{"compound": "Mg2CoF6", "space_group": "P42/mnm", "method": "r2SCAN+U", "volume [Å³ per atom]": 11.1}
{"compound": "SrFe2O4", "space_group": "P-1", "method": "r2SCAN+U", "volume [Å³ per atom]": 13.1, "measured": "SrFe2O4 (P21/c): volume = 14.32 Å³/atom (diffraction)"}
{"compound": "tetragonal neptunium diarsenide (NpAs2)", "space_group": "No. 129", "method": "DFT (r2SCAN)", "volume [Å³ per atom]": 21.9, "measured": "volume = 20.95 Å³/atom (diffraction)"}
{"compound": "triclinic Ca7 Co3 O10", "space_group": "No. 1", "method": "r2SCAN+U", "volume [Å³ per atom]": 12.6}
{"compound": "K5Ag2Se2Cl3", "space_group": "P-3m1", "method": "rev-vdW-DF2", "volume [Å³ per atom]": 29.1}
{"compound": "cubic Ca1 Cu3 Ni4 O12", "space_group": "No. 204", "method": "DFT (r2SCAN)", "volume [Å³ per atom]": 9.0}
{"compound": "trigonal Cu1 Li5 Te3", "space_group": "No. 156", "method": "HSEsol", "volume [Å³ per atom]": 21.2}
{"compound": "hexagonal Li1 Na2 Sb1", "space_group": "No. 194", "method": "r2SCAN+rVV10", "volume [Å³ per atom]": 25.4}
{"compound": "TiBeC", "space_group": "P4/nmm", "method": "DFT (r2SCAN)", "volume [Å³ per atom]": 8.6}
{"compound": "rhombohedral F12 Na4 Ni3", "space_group": "No. 148", "method": "r2SCAN+U", "volume [Å³ per atom]": 11.9}
{"compound": "monoclinic Cd3 I3 P1", "space_group": "No. 6", "method": "r2SCAN+rVV10", "volume [Å³ per atom]": 35.4}
{"compound": "monoclinic As5 Li1 O12", "space_group": "No. 11", "method": "hybrid DFT (HSE06)", "volume [Å³ per atom]": 11.1}